Computed values

At the r²SCAN+D3(BJ)-ATM level, Mg substituting for Ge (4-fold site) in titanite-type CaGe2O5 (C2/c) (25% Mg) shows a calculated largest energy gap near the Fermi level of 2.593 eV and a calculated highest occupied to lowest unoccupied eigenvalue gap of 0.000 eV.

At the LAK level, a Sc-for-Ba substitution (20-fold site) in beta-K2SO4-type Ba<sub>2</sub>SiO<sub>4</sub> (1 out of 8) shows a calculated largest energy gap near the Fermi level of 3.256 eV and a calculated highest occupied to lowest unoccupied eigenvalue gap of 1.344 eV.

At the hybrid DFT (HSE06) level, Na<sub>3</sub>Ca<sub>3</sub>AlP<sub>4</sub> (P6<sub>3</sub>mc) shows a calculated largest energy gap near the Fermi level of 1.908 eV and a calculated highest occupied to lowest unoccupied eigenvalue gap of 1.908 eV.

According to revPBE0, PtSSe (C2/m) has a calculated largest energy gap near the Fermi level of 1.180 eV and a calculated highest occupied to lowest unoccupied eigenvalue gap of 1.180 eV.

At the B1WC level, a neutral vacant O site (next to 3 Ga and 1 Mg) in ordered Mg<sub>0.5</sub>Zn<sub>0.5</sub>Ga<sub>2</sub>O<sub>4</sub> (R3m) (supercell of 28 atoms) shows a calculated largest energy gap near the Fermi level of 2.711 eV and a calculated highest occupied to lowest unoccupied eigenvalue gap of 2.711 eV. In experiments on undoped Mg0.5Zn0.5Ga2O4 (alloy, spinel, Fd-3m), the band gap is 4.75 eV (single crystal).

According to DFT-PBEsol, a Zr-for-Lu substitution in LiLuPdGe (F-43m) (1 out of 8) has a calculated largest energy gap near the Fermi level of 0.530 eV and a calculated highest occupied to lowest unoccupied eigenvalue gap of 0.000 eV.

According to DFT (r2SCAN), N substituting for O (6-fold site) in Ba4CeMn3O12 (R-3m) (1 in 36) (remark: not the ground state) has a calculated largest energy gap near the Fermi level of 1.353 eV and a calculated highest occupied to lowest unoccupied eigenvalue gap of 1.353 eV.

At the DD-r²SCANH level, a neutral S vacancy (next to 2 Pb, 3 Rb and 1 Th) in Rb2ThPbS4 (P2/m) (32-atom cell) (remark: doubtful) shows a calculated largest energy gap near the Fermi level of 1.582 eV.

According to HSE06+D3(BJ), a neutral vacant S site (next to 3 Ti) in ordered Hf<sub>0.5</sub>Ti<sub>0.5</sub>S<sub>2</sub> (P2<sub>1</sub>/m) (supercell of 36 atoms) (remark: doubtful: the moment doesn't fit the electron count, so bands are partly filled on this k-mesh) has a calculated largest energy gap near the Fermi level of 0.691 eV, a calculated highest occupied to lowest unoccupied eigenvalue gap of 0.000 eV, a total magnetization of the cell of 0.733 μ_B and a maximum site-projected spin moment of 0.604 μ_B.

According to DFT-PBEsol, BaBAsO<sub>5</sub> (P3<sub>1</sub>21) has a calculated largest energy gap near the Fermi level of 3.713 eV and a calculated highest occupied to lowest unoccupied eigenvalue gap of 3.713 eV.

According to hybrid DFT (HSE06), a Sb-for-S substitution (site 2 of 5) in ordered Cd<sub>0.125</sub>Zn<sub>0.875</sub>S<sub>0.625</sub>Se<sub>0.375</sub> (P3m1) (1 out of 15) (remark: doubtful: the k-mesh, or the interpolation on it, may be too coarse) has a calculated largest energy gap near the Fermi level of 2.059 eV, a total magnetization of the cell of 0.000 μ_B and a maximum site-projected spin moment of 0.000 μ_B.

At the hybrid DFT (HSE06) level, a neutral Ga antisite on the Sb site (site 5 of 6) in InGa<sub>4</sub>AlSb<sub>6</sub> (Pm) (supercell of 24 atoms) shows a calculated largest energy gap near the Fermi level of 0.503 eV and a calculated highest occupied to lowest unoccupied eigenvalue gap of 0.000 eV.

At the r²SCAN+rVV10 level, Na<sub>6</sub>S<sub>2</sub>O<sub>9</sub> (I4/mmm) shows a calculated largest energy gap near the Fermi level of 3.601 eV and a calculated highest occupied to lowest unoccupied eigenvalue gap of 3.601 eV.

According to M11, a neutral O interstitial in Ga2Al3P5 (I-4m2) (50-atom cell) has a calculated largest energy gap near the Fermi level of 7.072 eV and a calculated highest occupied to lowest unoccupied eigenvalue gap of 7.072 eV.

According to PBE0, ordered Mo<sub>0.5</sub>W<sub>0.5</sub>O<sub>3</sub> (P4mm) has a calculated largest energy gap near the Fermi level of 1.943 eV and a calculated highest occupied to lowest unoccupied eigenvalue gap of 1.943 eV.

According to DFT (r2SCAN), a F-for-O substitution (next to 1 Ta) in Ta<sub>2</sub>VO<sub>6</sub> (C2/m) (1 out of 24) has a calculated largest energy gap near the Fermi level of 0.405 eV and a calculated highest occupied to lowest unoccupied eigenvalue gap of 0.405 eV.

According to DFT (r2SCAN), Y2MnNiO6 (C2/m) has a calculated largest energy gap near the Fermi level of 1.541 eV and a calculated highest occupied to lowest unoccupied eigenvalue gap of 1.541 eV. As measured, Y2MnNiO6 (P21/c) has an optical gap of 1.68 eV (assuming direct allowed transitions, at an unstated temperature, from a Tauc plot of absorption, on a polycrystal with some impurity phases).

At the DFT-PBEsol level, a neutral vacant S site (site 2 of 5) in ordered Hf<sub>0.5</sub>Zr<sub>0.5</sub>S<sub>1.25</sub>Se<sub>0.75</sub> (P3m1) (supercell of 36 atoms) shows a calculated largest energy gap near the Fermi level of 0.263 eV and a calculated highest occupied to lowest unoccupied eigenvalue gap of 0.000 eV.

According to DFT-PBEsol, Cd substituting for In in NaAg2InCl6 (R3) (1 in 4) has a calculated largest energy gap near the Fermi level of 1.525 eV and a calculated highest occupied to lowest unoccupied eigenvalue gap of 0.000 eV.

According to DD-RSH-CAM, Zr<sub>3</sub>GeO<sub>8</sub> (I-42m) has a calculated largest energy gap near the Fermi level of 6.741 eV and a calculated highest occupied to lowest unoccupied eigenvalue gap of 6.741 eV.

At the DD-r²SCANH level, Sc substituting for Ca in rock-salt CaO (Fm-3m) (1 in 16) shows a calculated largest energy gap near the Fermi level of 5.936 eV and a calculated highest occupied to lowest unoccupied eigenvalue gap of 0.000 eV. When undoped CaO (Fm-3m) is measured, the band gap is 7.03 eV.

At the DFT (r2SCAN) level, BSi<sub>2</sub>P (I-42d) shows a calculated largest energy gap near the Fermi level of 0.550 eV and a calculated highest occupied to lowest unoccupied eigenvalue gap of 0.550 eV.

At the DD-RSH-CAM level, a C-for-O substitution in double perovskite MgLa<sub>2</sub>GeO<sub>6</sub> (8.33% C-doped) shows a calculated largest energy gap near the Fermi level of 2.719 eV, a calculated highest occupied to lowest unoccupied eigenvalue gap of 2.719 eV, a total magnetization of the cell of 2 μ_B and a maximum site-projected spin moment of 1.061 μ_B.

According to hybrid DFT (HSE06), zinc-blende BP (F-43m) has a calculated largest energy gap near the Fermi level of 1.975 eV and a calculated highest occupied to lowest unoccupied eigenvalue gap of 1.975 eV. In experiments on it, the band gap is 2.1 eV (zincblende, 300 K).

At the DFT-PBEsol level, an Al-for-B substitution in AgBC<sub>4</sub>N<sub>4</sub> (P-43m) (1 out of 4) shows a calculated largest energy gap near the Fermi level of 3.862 eV and a calculated highest occupied to lowest unoccupied eigenvalue gap of 3.862 eV.

At the DFT-PBEsol level, Ge substituting for O in YVO4 (I41/amd) (1 in 24) (remark: doubtful) shows a calculated largest energy gap near the Fermi level of 1.602 eV. When undoped YVO4 (I41/amd) is measured, the band gap is 3.8 eV.

At the hybrid DFT (HSE06) level, In2Al5GeSb6 (P1) (far pair) (remark: doubtful: the cells may differ in a second way, such as a distortion that only some of them made, so their differences needn't come from the stated change) shows a calculated largest energy gap near the Fermi level of 1.300 eV.

At the PBEsol+D3(BJ) level, In substituting for Ga (site 1 of 5) in Ga5Al2N7 (R3m) (20% In) shows a calculated largest energy gap near the Fermi level of 1.029 eV and a calculated highest occupied to lowest unoccupied eigenvalue gap of 1.029 eV.

At the r²SCAN+D3(BJ) level, a Cd-for-Cu substitution in Mg<sub>2</sub>CuGaS<sub>4</sub> (I-42m) (1 out of 5) shows a calculated largest energy gap near the Fermi level of 1.840 eV and a calculated highest occupied to lowest unoccupied eigenvalue gap of 0.000 eV.

At the hybrid DFT (HSE06) level, a Ga-for-In substitution (site 1 of 2) in BaIn<sub>2</sub>O<sub>4</sub> (P2<sub>1</sub>/m) (1 out of 8) shows a calculated largest energy gap near the Fermi level of 3.691 eV and a calculated highest occupied to lowest unoccupied eigenvalue gap of 3.691 eV. In experiments on undoped BaIn2O4 (monoclinic, P21/c), the band gap is 2.8 eV (powder, diffuse reflectance).

At the DFT (r2SCAN) level, a Cd-for-Hg substitution in ordered Hg<sub>0.25</sub>Zn<sub>0.75</sub>S (P-43m) (1 out of 4) shows a calculated largest energy gap near the Fermi level of 1.866 eV and a calculated highest occupied to lowest unoccupied eigenvalue gap of 1.866 eV.

According to DFT (LDA), an As-for-S substitution in CsAcS<sub>2</sub> (R-3m) (1 out of 14) has a calculated largest energy gap near the Fermi level of 1.608 eV and a calculated highest occupied to lowest unoccupied eigenvalue gap of 0.000 eV.